Calculated properties

GFN1-xTB (tight binding) gives alpha-titanium a volume per atom of 18.3 Å3/atom. As measured, it has a volume of 17.64 Å³/atom (diffraction).

DFT (PBEsol) gives Zn4S3Se (space group #156) an ε(0) of 9.3.

SevenNet-l3i5 (machine-learned potential) predicts that alumina (space group #160) (+0.75% biaxial strain in the (0001) plane) has a strain energy of 1.725 meV atom⁻¹ and an average in-plane stress (σxx + σyy)/2 (tensile > 0) of 3.898 GPa.

RPBE gives In2Mn2N3Cl3 (space group #187) a density of states within about 0.2 eV of the Fermi energy of 0.167 states/eV per atom, a spin polarization around the Fermi energy of 65.15 % and a maximum local spin moment of 4.042 μ_B.

DFT (PBE) gives cubic CsO4Cl (+0.8% biaxial strain in the (001) plane) (remark: without LO-TO splitting) a highest phonon wavenumber at q = 0 (without LO–TO splitting) of 1013 1/cm.

PBE+D3(BJ) gives TaSnSe4 (space group P-3m1) (+3% biaxial strain in the (0001) plane, other dimensions held) a nearest-neighbor distance averaged over all atoms of 2.684 Å, a shortest Ta–neighbor distance in the first coordination shell of 2.657 Å and a distance from tantalum to the furthest atom in its first coordination sphere of 2.657 Å.

HSE06@PBE gives Ca3WO6 (space group R-3) (+2% biaxial strain in the (0001) plane, other dimensions held) a calculated E_gap of 5.12 eV. Experiment gives unstrained Ca3WO6 (P21/c) a band gap of 3.6 eV (powder, diffuse reflectance).

DFT (PBE) predicts that InHF (space group #216) has a calculated E_gap of 0.00 eV.

DFT (PBEsol) gives yttrium orthoaluminate (space group #167) (+0.5% biaxial strain in the (0001) plane) an ε(0) of 52.7. Experiment gives unstrained YAlO3 (Pnma) a static permittivity of 15.7 (at microwave frequency).

CHGNet 0.3.0+D3(BJ) (machine-learned potential) predicts that silver bismuth sulfide (space group #166) (+3.6% uniaxial strain along [11-20], other dimensions held) (remark: without LO-TO splitting) has a highest phonon wavenumber at q = 0 (without LO–TO splitting) of 191 1/cm.

r2SCAN+D3(BJ) predicts that NaCl (space group Fm-3m) (on the lattice of NaBr) has a calculated E_gap of 5.41 eV. Measurements on unstrained NaCl (Fm-3m) find a band gap of 8.75 eV (at an uncertain temperature).

PBE+D3(BJ) gives zirconium disulfide (space group #164) (-1.5% biaxial strain in the (0001) plane) an a-axis length of 3.579 Å, a c of 5.748 Å, a mass density of 4.045 g/cm³, a nearest-neighbor distance averaged over all atoms of 2.546 Å, a shortest Zr–neighbor distance in the first coordination shell of 2.546 Å and a distance from zirconium to the furthest atom in its first coordination sphere of 2.546 Å. As measured, unstrained ZrS2 (hexagonal, P-3m1) has a = 3.662 Å and a density of 3.87 g/cm³.

DFT (PBEsol) gives Na3LiI4 (space group #215) (remark: without LO-TO splitting) a highest phonon wavenumber at q = 0 (without LO–TO splitting) of 269 1/cm.

PET-OMAD-S (machine-learned potential) predicts that Pt4Zn3Si3 (space group #10) (remark: without LO-TO splitting) has a highest phonon wavenumber at q = 0 (without LO–TO splitting) of 387 1/cm.

r2SCAN+rVV10 predicts that CuGaO2 (space group Cmc21) (+1.5% biaxial strain in the (010) plane) (remark: doubtful) has a density of states within about 0.2 eV of the Fermi energy of 0.141 states/eV per atom.

PET-OMat-S (machine-learned potential) predicts that Cd4Zn2S3Se3 (space group P3m1) has a compression modulus of 51 GPa.

DFT (PBE) predicts that PdNiGe2 (space group #31) (-0.5% uniaxial strain along [001]) has a distance from nickel to the furthest atom in its first coordination sphere of 2.949 Å and an average Poisson strain of 0.173 %.

r2SCAN meta-GGA predicts that Ti7NbC4 (space group #160) has a calculated E_gap of 0.00 eV.

SevenNet-0 (machine-learned potential) gives Sr2HfRuO6 (space group I4/m) (-1% biaxial strain in the (100) plane) a strain energy of 2.193 meV atom⁻¹ and an average in-plane stress (σxx + σyy)/2 (tensile > 0) of -2.681 GPa.

DFT-LDA predicts that InAuSb2 (space group #115) has a volume per atom of 31.0 Å3/atom.

DFT (PBEsol) gives ScAg2Mg (space group Fm-3m) (-3.6% biaxial strain in the (110) plane) a calculated E_gap of 0.00 eV.

HSE06 hybrid DFT gives CdZnSe2 (space group P-3m1) (on the lattice of CdZnTe2) a calculated E_gap of 2.01 eV. Experiment gives unstrained CdZnSe2 (alloy, F-43m) a band gap of 2.1 eV (experimental value quoted from Adachi's 2009 compilation).

DFT (PBE) predicts that Mg3ZnF8 (space group #65) (remark: doubtful) has a harmonic mean of the directional hole effective masses of 2.034 m0.

MACE-MPA-0 (machine-learned potential) gives GeZrO4 (space group #125) a formation energy from the elements of -2.64 eV atom⁻¹.